ZrTaC2 (R-3m), point defect W(Ta), x_W = 25%
functional: PBEsol
unit cell dimension a: 3.196 angstrom
c-axis lattice parameter: 15.76 angstrom
mean dopant-site bond length (CN = 6): 2.209 angstrom
volume change per atom: -1.057 %

dhcp cobalt metal, point defect Fe(Co) (site 2 of 2), x_Fe = 6.25%
functional: PBE
unit cell dimension a: 2.491 angstrom
c-axis lattice parameter: 8.099 angstrom
mean dopant-site bond length (CN = 12): 2.500 angstrom
volume change per atom: 0.379 %

LaIrSi3 (I4mm)
functional: PBEsol
unit cell dimension a: 4.256 angstrom
c-axis lattice parameter: 9.817 angstrom
calculated density: 7.757 g/cm³
mean nearest-neighbour (NN) spacing: 2.526 angstrom
closest atom–atom distance: 2.368 angstrom
measured: a = 4.282, c = 9.838 Å (diffraction)

ordered Ga0.5Al0.5P (P-4m2)
functional: PBE
unit cell dimension a: 3.896 angstrom
c-axis lattice parameter: 10.99 angstrom
calculated density: 3.157 g/cm³
mean nearest-neighbour (NN) spacing: 2.382 angstrom
closest atom–atom distance: 2.380 angstrom

ordered ZnS0.75Se0.25 (Pm), point defect In(Zn) (site 1 of 4), x_In = 12.5%
functional: PBEsol
unit cell dimension a: 6.430 angstrom
cell length b: 3.890 angstrom
c-axis lattice parameter: 6.762 angstrom
mean dopant-site bond length (CN = 4): 2.599 angstrom
volume change per atom: 5.663 %

HfZrCN (R3m)
functional: PBEsol
unit cell dimension a: 3.241 angstrom
c-axis lattice parameter: 15.89 angstrom
calculated density: 10.20 g/cm³
mean nearest-neighbour (NN) spacing: 2.281 angstrom
closest atom–atom distance: 2.271 angstrom

Ga3AlAs4 (Amm2), Bi substituting for As (next to 4 Ga), 1 in 16
functional: PBE
unit cell dimension a: 4.096 angstrom
cell length b: 8.182 angstrom
c-axis lattice parameter: 11.55 angstrom
mean dopant-site bond length (CN = 4): 2.682 angstrom
volume change per atom: 2.182 %

ordered W0.5Mo0.5Te2, point defect As(Te) (next to 2 Mo and 1 W) in a sheet, sublattice concentration 1/24
functional: r²SCAN
unit cell dimension a: 3.549 angstrom
cell length b: 6.147 angstrom
distance between the outermost atomic planes: 3.724 angstrom
mean dopant-site bond length (CN = 3): 2.561 angstrom
areal strain based on area per atom: -0.763 %

TlPF6 (thallium(I) hexafluorophosphate) (R-3m)
functional: PBEsol
unit cell dimension a: 5.385 angstrom
c-axis lattice parameter: 14.59 angstrom

Au5Sn (R32), point defect In(Sn), sublattice concentration 1/4
functional: PBEsol
unit cell dimension a: 5.044 angstrom
c-axis lattice parameter: 14.53 angstrom
mean dopant-site bond length (CN = 12): 2.924 angstrom
volume change per atom: -0.361 %

Fe3CoPdNi (Amm2)
functional: LDA
unit cell dimension a: 3.538 angstrom
cell length b: 3.584 angstrom
c-axis lattice parameter: 10.59 angstrom
calculated density: 9.687 g/cm³
mean nearest-neighbour (NN) spacing: 2.450 angstrom
closest atom–atom distance: 2.409 angstrom

TiSiO4 (C2), P substituting for O (site 4 of 5), 1 in 24
functional: PBE
unit cell dimension a: 9.601 angstrom
cell length b: 5.186 angstrom
c-axis lattice parameter: 9.165 angstrom
mean dopant-site bond length (CN = 2): 2.245 angstrom
volume change per atom: 0.623 %

ordered WS1.25Te0.75 (Cm)
functional: PBE+D3(BJ)
unit cell dimension a: 26.51 angstrom
cell length b: 3.280 angstrom
c-axis lattice parameter: 5.617 angstrom
calculated density: 8.814 g/cm³
mean nearest-neighbour (NN) spacing: 2.481 angstrom
conventional unit cell angle β: 99.50 °

Ti2VC2N (I4mm)
functional: PBEsol
unit cell dimension a: 2.968 angstrom
c-axis lattice parameter: 12.69 angstrom
calculated density: 5.490 g/cm³
mean nearest-neighbour (NN) spacing: 2.086 angstrom
closest atom–atom distance: 2.060 angstrom

Y2ScGaN4 (R-3m)
functional: r²SCAN
unit cell dimension a: 3.310 angstrom
c-axis lattice parameter: 31.64 angstrom

In2CO (P3m1)
functional: PBE
unit cell dimension a: 3.697 angstrom
c-axis lattice parameter: 5.736 angstrom

CdSbS2Cl (Pnma)
functional: PBE
unit cell dimension a: 9.654 angstrom
cell length b: 3.955 angstrom
c-axis lattice parameter: 12.80 angstrom
calculated density: 4.535 g/cm³
mean nearest-neighbour (NN) spacing: 2.571 angstrom
closest atom–atom distance: 2.491 angstrom
measured: a = 9.585, b = 3.991, c = 12.443 Å (293 K, diffraction, on the paper's own axes)

tetradymite-type Sb2SeTe2, point defect Ti(Sb), x_Ti = 3.85%
functional: PBE+D3(BJ)
unit cell dimension a: 4.184 angstrom
c-axis lattice parameter: 29.48 angstrom
mean dopant-site bond length (CN = 6): 2.734 angstrom
volume change per atom: 0.209 %

W2C (P-31m), Ti substituting for W, 5.56% Ti
functional: r²SCAN
unit cell dimension a: 5.229 angstrom
c-axis lattice parameter: 4.754 angstrom
mean dopant-site bond length (CN = 3): 2.115 angstrom
volume change per atom: -0.103 %

Fe7Co (Im-3m)
functional: PBE
unit cell dimension a: 5.683 angstrom
calculated density: 8.140 g/cm³
mean nearest-neighbour (NN) spacing: 2.461 angstrom
average bond length from Co to its 8 closest atoms: 2.461 angstrom

MgCdZnO3 (P-3m1)
functional: PBE
unit cell dimension a: 3.137 angstrom
c-axis lattice parameter: 15.65 angstrom

CuO (copper(II) oxide) (P4_2/mmc)
functional: PBE
unit cell dimension a: 2.946 angstrom
c-axis lattice parameter: 5.159 angstrom
calculated density: 5.900 g/cm³
mean nearest-neighbour (NN) spacing: 1.958 angstrom
closest atom–atom distance: 1.958 angstrom
measured: CuO (tenorite, C2/c): density 6.4 g/cm³

Hf3Se5Te (P3m1)
functional: PBE+D3(BJ)
unit cell dimension a: 3.733 angstrom
c-axis lattice parameter: 18.55 angstrom

ordered Sn0.125Si0.375Ge0.5 (P3m1)
functional: LDA
unit cell dimension a: 3.967 angstrom
c-axis lattice parameter: 13.13 angstrom